Simulation summary

When Ni₃CoFe (space group R3m, no. 160) is calculated with PET-OMat-S (machine-learned potential), the ΔH_f is -0.01 eV per atom.

When GaAlBi₂ScN₅ (space group Cm, no. 8) is calculated with HSE06, the calculated direct band gap is 1.018 eV and the hole effective mass (harmonic mean over directions) is 0.638 m0.

When Fe5Co2Ni5 (space group C2/m) is calculated with EAM (force field), the K_0 is 146 GPa.

We ran GAM on AlGa₂As₃ (space group C222, no. 21) and found that its hole effective mass (harmonic mean over directions) is 0.094 m0, its isotropic shear modulus μ (Hill approximation) is 40.64 GPa, its E_VRH is 97.99 GPa, its Voigt-Reuss-Hill Poisson ratio ν_VRH is 0.205 and its Vickers hardness predicted by an empirical model is 6.137 GPa.

We ran HSE06 on PtCu3 (space group Pmm2) (remark: doubtful: it includes the strain energy of another functional's geometry) and found that its ΔH_f is -0.15 eV per atom. In the lab, PtCu3 (Pm-3m) shows a formation enthalpy of -43.2 kJ/mol, or -0.112 eV per atom.

When Cr₂Hf₃C₄N (space group R3m, no. 160) is calculated with rMS-RPBEl (remark: doubtful: the result may owe much to the strain of another method's geometry), the density of states N(E) averaged over approximately E_F ± 0.2 eV is 0.415 states/eV per atom, the spin polarization around the Fermi energy is 49.88 % and the largest local magnetic moment (spin contribution) is 2.253 μB.

We ran PBEsol on Ba2PdNiSb2 (space group P-6m2) and found that its unit-cell parameter a is 4.466 Å, its cell length c is 9.771 Å, its mass density is 6.723 g/cm³, its mean nearest-neighbour (NN) spacing is 2.898 Å, its d_min(Pd–first shell) is 2.578 Å and its first-shell Pd bond distance (max.) is 2.578 Å.

When CsMgP (space group P4/nmm) is calculated with PBEsol, the isotropic shear modulus μ (Hill approximation) is 18.55 GPa, the E_VRH is 43.78 GPa, the second-order elastic constant C11 is 66.69 GPa, the second-order elastic constant C12 is 8.34 GPa and the second-order elastic constant C13 is 13.52 GPa.

When cubic NO₂ is calculated with r2SCAN+D3(BJ), the unit-cell parameter a is 7.609 Å, the mass density is 2.081 g/cm³ and the mean nearest-neighbour (NN) spacing is 1.197 Å. In experiments on it, a = 7.694 Å (single crystal, 20 K, single-crystal neutron diffraction) and the density is 1.979 g/cm³ (solid, 78 K).

We ran PET-OMat-S (machine-learned potential) on Al₂Cu₄NbTi (space group P4/mmm, no. 123) ((001) in-plane biaxial strain of +2%) and found that its volume is 14.1 Å³ per atom.

We ran PBEsol on Fe3B2 (space group P4/mbm) and found that its ΔH_f is -0.35 eV per atom.

When In2B3P2Sb3 (space group R3m) is calculated with r2SCAN, the mass density is 5.348 g/cm³, the mean nearest-neighbour (NN) spacing is 2.265 Å, the unit-cell parameter a is 3.574 Å, the cell length c is 58.04 Å and the average distance from the B site to its 4 nearest neighbors is 2.198 Å.

When Na₂I₃BrF₂ (space group I4mm, no. 107) is calculated with r2SCAN, the ΔH_f is -1.37 eV per atom.

When SnCd₂Se₃S (space group Cm, no. 8) (ε_[001] = +3.6%, uniaxial) is calculated with B3PW91, the calculated band-gap energy is 2.39 eV.

When Na2BeGeP2 (space group P3m1) is calculated with LDA, the ΔH_f is -0.38 eV per atom.

We ran HSE06 on ordered Ge₁.₅Si₁.₅N₄ (space group R3, no. 146) and found that its unit-cell parameter a is 9.342 Å, its cell length c is 5.734 Å, its mass density is 4.760 g/cm³, its mean nearest-neighbour (NN) spacing is 1.758 Å, its d_min(N–first shell) is 1.727 Å and its first-shell N bond distance (max.) is 1.851 Å.